First-principles data

| Compound | Space group | System | experimental value | Theory | Remark | Result |
|---|---|---|---|---|---|---|
| Ge2 Si1 | Cmcm | - | - | PET-OMAD-S (machine-learned potential) | - | Voigt–Reuss–Hill shear modulus 44.76 GPa; VRH Young's modulus 111.2 GPa |
| Hf2 Nb1 O8 Ti1 | P2/m | - | - | DFT-PBE | - | calculated density 7.179 g/cm3; average nearest-neighbour interatomic distance 2.030 Å; cell length a 4.810 Å; lattice parameter b 3.125 Å; c 9.629 Å; β angle of the conventional unit cell 90.63 deg |
| Ge1 O2 Zn1 | Cm | - | - | rev-vdW-DF2 | - | volume 13.3 Å³ per atom |
| Ge3Si | P-3m1 | +1.6% uniaxial strain along [0001], other dimensions held | - | DFT-PBE | without LO-TO splitting | highest optical phonon frequency at Γ 379 1/cm |
| Al4 S1 Se3 | P3m1 | +1.5% isotropic strain within the (0001) plane | - | rev-vdW-DF2 | - | calculated bandgap energy 1.13 eV |
| B2NSb | P-6m2 | - | - | DFT (LDA) | - | volume 17.3 Å³ per atom |
| K1 La1 S1 Te1 | R3m | - | - | LAK | - | calculated bandgap energy 2.10 eV |
| Ga1 In1 N2 | P-4m2 | under 1.5 GPa | In0.5Ga0.5N (alloy, wurtzite, P63mc): band gap = 1.75 eV (film, 295 K, optical absorption) | r²SCAN0 | - | calculated bandgap energy 2.38 eV |
| lead nickel vanadate | R-3 | - | - | PBE+U | - | volume 12.6 Å³ per atom |
| Sn3Ge | P-4m2 | -2.4% biaxial strain in the (001) plane, other dimensions held | - | GFN1-xTB (tight binding) | - | minimum optical phonon frequency ω_min at the Γ point (imaginary modes negative) -29.50 1/cm |
| Al1 As1 Ga1 N1 | P3m1 | constrained to the GaAlNP lattice | - | LAK | - | N(E) within ~0.2 eV of E_F 0.043 states/eV per atom |
| Cr1 F6 Hg1 Mg1 | P42nm | - | - | PBE+U | - | volume 13.9 Å³ per atom |
| In1 N4 Sc1 Y2 | Pmmm | [100], [010] shear strain component = +2.25% | - | DFT (LDA) | - | hole effective mass m_h* harmonically averaged over directions 0.368 m₀; E_strain 2.700 meV atom⁻¹; stress in shear 2.988 GPa |
| Cd1 Se5 Zn4 | I-4m2 | -2% isotropic strain within the (100) plane | - | Stillinger-Weber (force field) | - | E_strain 6.796 meV atom⁻¹; mean in-plane normal stress in the tension-positive convention -2.305 GPa |
| Cu3Au-type HfRh3 | - | - | - | DFT-r2SCAN | - | N(E) within ~0.2 eV of E_F 0.788 states/eV per atom; average band velocity magnitude at E_F 4.714 10⁵ m/s |
| titanium orthosilicate | Cmmm | - | - | HSEsol | - | calculated minimum direct band gap 2.581 eV |
| ScBi2AlO6 | R3 | - | - | MACE-MPA-0 (machine-learned potential) | - | Voigt–Reuss–Hill shear modulus 27.79 GPa; VRH Young's modulus 68.46 GPa; elastic stiffness constant C11 179.9 GPa; elastic stiffness constant C12 70.95 GPa; elastic stiffness constant C13 32.52 GPa; elastic stiffness constant C33 16.46 GPa |
| cuprous tetrachloroaluminate | P2/m | uniaxial [100] strain of +2.4%, laterally clamped | unstrained CuAlCl4 (P-42c): optical gap = 4.39 eV (powder, diffuse reflectance) | DFT-HSE06 | - | calculated minimum direct band gap 3.649 eV |
| Al2B3N4P | Imm2 | +3.38% shear strain between [001] and [100] | - | DFT-PBE | - | E_strain 6.435 meV atom⁻¹; stress in shear 6.842 GPa |
| Cd4SSeTe2 | Pm | -1.2% biaxial strain in the (001) plane | - | PET-OMAD-S (machine-learned potential) | - | volume 29.8 Å³ per atom |
| Ba2 Nb1 O6 Sc1 | P4/mmm | -2% isotropic strain within the (001) plane | - | optB88-vdW | doubtful | conduction-band effective mass 0.43 m₀ |
| Cs2FI | R-3m | - | - | DFT-PBE | - | conduction-band effective mass 0.40 m₀ |
| Ga1 S4 V1 | Cmmm | - | - | DFT-PBEsol | - | calculated bandgap energy 0.00 eV |
| LuLiH2F2 | R3m | - | - | PBE+D3(BJ) | - | calculated minimum direct band gap 4.010 eV |